First-principles data

r2SCAN+rVV10 run on tetragonal LaOSnSr2 (space group No. 123) finished: formation energy per atom = -1.7 eV/atom
r²SCAN run on orthorhombic Ca2Si3 (space group No. 63) finished: Bader partial charge averaged over Ca sites = 1.33 e, Bader partial charge averaged over Si sites = -0.89 e
HSE run on Li2Ga7 (space group Cm) finished: theoretical bandgap energy = 0.3 eV
r2SCAN+rVV10 shifted to the HSE06 gap run on 4H-SnSe2 (space group P63mc) finished: refractive index n (λ → ∞) = 3.06, high-frequency dielectric constant = 9.39, index of refraction n for 589 nm light = 3.73, birefringence in the long-wavelength limit = 0.047, optical anisotropy Δn (589 nm) = 0.504, direct optical absorption onset E_onset at 1 μm⁻¹ = 1.78 eV; vs measured: SnSe2 (CdI2 type, P-3m1): size of the birefringence = 0.38 (single crystal, at 1000 nm); SnSe2 (P-3m1): refractive index = 2.88 (along c), electronic permittivity = 10.7 (in the basal plane)
r2SCAN+U run on monoclinic CsV3[BP2O8(OH)2]2·2H2O (space group No. 12) finished: 2p-projected electron count per B site in the occupied bands = 1.1, normalized first moment of the occupied B 2p projected density of states about the VBM = -8.00 eV, 3p-projected electron count per P site in the occupied bands = 1.1, normalized first moment of the occupied P 3p projected density of states about the VBM = -6.90 eV, 2p-projected electron count per O site in the occupied bands = 5.0, normalized first moment of the occupied O 2p projected density of states about the VBM = -4.93 eV
r²SCAN run on Cu2AuGaS4 (space group I-42m) finished: theoretical E_g^SOC = 0.00 eV
r²SCAN run on orthorhombic MoRh2Zn2 (space group No. 65) finished: electric field gradient V_zz at Zn = -1.62 ×10²¹ V/m², (V_xx − V_yy)/V_zz at the Zn site = 0.14, Zn quadrupolar coupling constant C_Q (absolute value) = 4.77 MHz, frequency of the uppermost Zn NQR line = 1.43 MHz
r²SCAN run on monoclinic C2Nb2Ti (space group No. 15) finished: reflectance at a wavelength of 450 nm = 42 %, reflectance at a wavelength of 550 nm = 52 %, reflectance at a wavelength of 633 nm = 54 %, reflectance at a wavelength of 650 nm = 54 %
r2SCAN+rVV10 run on monoclinic As3La6S2Se (space group No. 12) finished: Fermi-level density of states = 0.38 per eV per atom
r²SCAN run on orthorhombic CCr2Mn (space group No. 63) finished: Mn quadrupolar coupling constant C_Q (absolute value) = 13.4 MHz, frequency of the uppermost Mn NQR line = 3.73 MHz, electric field gradient V_zz at C = 0.76 ×10²¹ V/m², (V_xx − V_yy)/V_zz at the C site = 0.70
r²SCAN run on tetragonal As4Ba2Cu3Mg (space group No. 115) finished: Mg quadrupolar coupling constant C_Q (absolute value) = 0.548 MHz, frequency of the uppermost Mg NQR line = 0.164 MHz
r2SCAN+rVV10 run on tetragonal CsHRb2Te (space group No. 123) finished: theoretical bandgap energy = 2.7 eV
r²SCAN run on tetragonal Hf2MgPd9 (space group No. 123) finished: Bader partial charge averaged over Mg sites = 1.60 e, Bader partial charge averaged over Hf sites = 1.85 e, Bader partial charge averaged over Pd sites = -0.59 e
r²SCAN run on orthorhombic Al3La2 (space group No. 43) finished: volume per atom = 26 A^3/atom
r2SCAN+rVV10 run on triclinic C13H10ClNO3S (space group No. 2) finished: first-neighbor distance r(H–N) = 1.02 Å, first-neighbor distance r(C–H) = 1.08 Å, first-neighbor distance r(C–O) = 1.22 Å, first-neighbor distance r(C–C) = 1.38 Å, first-neighbor distance r(O–S) = 1.44 Å, first-neighbor distance r(C–Cl) = 1.73 Å
r2SCAN+U run on Co2O3F (space group Cmce) finished: first-neighbor distance r(Co–O) = 1.75 Å, first-neighbor distance r(Co–F) = 2.04 Å